Simulation summary

Formula	Symmetry	System	Method	Remark	Result	expt.
Ga4Se3S	Imm2	-	PBE0@PBE	-	calculated largest energy gap near the Fermi level 2.365 eV; calculated energy separation between the highest filled and lowest empty states 2.365 eV	-
rock-salt barium monosulfide	Fm$\bar{3}$m, No. 225	-	DFT (PBE)	-	volume per atom 33.2 Å³/atom	volume = 32.58 Å³/atom (diffraction)
ordered In$_{0.4}$Ga$_{0.6}$As	Cm, No. 8	-	r2SCAN meta-GGA	-	a-axis length 13.67 Å; cell parameter along the b axis 4.127 Å; lattice constant c 10.13 Å; mass per unit volume 5.417 g/cc; nearest-neighbor distance averaged over all atoms 2.491 Å; β (conventional cell) 119.3 deg	-
MgCdZn$_2$S$_4$	Amm2, No. 38	-	PW91	-	calculated largest energy gap near the Fermi level 1.958 eV; calculated energy separation between the highest filled and lowest empty states 1.958 eV	-
La2Bi	I4/mmm	(100) surface, 4.6 Å film	DFT (PBEsol)	-	nearest-neighbor distance averaged over all atoms 3.258 Å; slab thickness d between the centres of the outermost atoms 2.832 Å; shortest interatomic contact 3.225 Å	-
Ga3Al2Sb5	Imm2	-	r2SCAN meta-GGA	doubtful: it includes the strain energy of another functional's geometry	ΔH$_f$ -0.23 eV/atom	-
CoCuAl$_2$	Cmmm, No. 65	-	EAM (force field)	-	polycrystalline shear modulus in the Voigt-Reuss-Hill approximation 14.95 GPa; isotropic Young's modulus in the Voigt–Reuss–Hill (VRH) scheme 42.34 GPa; VRH Poisson's ratio 0.416; longitudinal sound velocity v$_l$ (polycrystalline) 4.824 km/s; transverse sound velocity v$_t$ of the polycrystalline aggregate 1.833 km/s; Debye temperature derived from elastic moduli 243.4 K	-
ordered In$_{0.5}$Al$_{1.5}$O$_3$	R3, No. 146	neutral missing Al atom ($\mathrm{V_{Al}}$) (site 2 of 3), 40-atom supercell, elemental reference states	RPBE	doubtful: it includes the strain energy of another functional's geometry	defect formation enthalpy ΔH$_f$ 11.21 eV	-
marcasite FeTe2	Pnnm	(001) surface, 3.8 Å film	DFT (PBEsol)	-	WF 4.55 eV	-
rubidium graphite (RbC$_8$)	P6/mmm, No. 191	(10$\bar{1}$0) surface plane, 12.9 Å slab	DFT-LDA	doubtful: it includes the strain energy of another functional's geometry	surface energy 2.94 J/m^2	-
B2 nickel monoaluminide (110)	-	12.3 Å slab	r2SCAN meta-GGA	-	WF 4.87 eV	work function = 4.81 eV (CsCl structure (B2), (110) face, photoemission low-energy cutoff)
Si$_2$GeO$_6$	C2, No. 5	-	DFT (PBE)	-	volume per atom 13.6 Å³/atom	-
hafnium(IV) oxide (HfO$_2$)	Pca2$_1$, No. 29	(100) surface plane, 7.8 Å slab	HSE06@PBE	-	calculated E$_{gap}$ 5.94 eV	bulk HfO2 (phase not stated): band gap = 5.8 eV (approximate value)
MgZnSSe (11$\bar{2}$0)	R3m, No. 160	8.0 Å slab	PBE+D3(BJ)	-	EA 3.29 eV	-
Ba	Im-3m	-	PET-OMAD-S (machine-learned potential)	-	bulk modulus B 7 GPa	bulk modulus = 10.3 GPa (bcc, 298 K, annealed)
magnesium germanium nitride (MgGeN$_2$)	P3m1, No. 156	(0001) biaxial strain ε$_∥$ = -0.5%, ordered-cell indexing	HSE06 hybrid DFT	-	calculated energy separation between the highest filled and lowest empty states 1.310 eV	-
Y$_3$ScGaInN$_6$	Cm, No. 8	-	DFT (PBE)	-	reciprocal of the direction-averaged inverse hole effective mass 0.562 m_0	-
IrPtGe$_2$ (010)	Pmc2$_1$, No. 26	18.8 Å slab	DFT (PBEsol)	-	density of states within about 0.2 eV of the Fermi energy 0.200 states/eV per atom	-
NbMoSe4	Cm	sheet, 1 layer	vdW-DF-cx	-	density of states within about 0.2 eV of the Fermi energy 0.662 states/eV per atom	-
ThCr2Si2-type LaCo$_2$P$_2$ (101)	-	3.5 Å slab	DFT (PBEsol)	-	magnetization M 0.16 μB/atom	-
Mn$_2$HgS$_3$ (100)	Imm2, No. 44	8.1 Å slab	revPBE	-	calculated E$_{gap}$ 0.35 eV	-
cubic aluminum monophosphide (110)	-	13.6 Å slab	DFT (PBE)	-	calculated E$_{gap}$ 1.09 eV	bulk AlP (F-43m): band gap = 2.45 eV (300 K)
ordered Mg$_{0.5}$Cd$_{0.5}$Te (11$\bar{2}$0)	P3m1, No. 156	4.6 Å slab	DFT (PBEsol)	-	nearest-neighbor distance averaged over all atoms 2.736 Å; slab thickness d between the centres of the outermost atoms 2.803 Å; shortest interatomic contact 2.727 Å	-
In2GaAl2P5	Cm	(010) surface, 4.0 Å film	r2SCAN meta-GGA	-	calculated minimum direct band gap 2.430 eV	-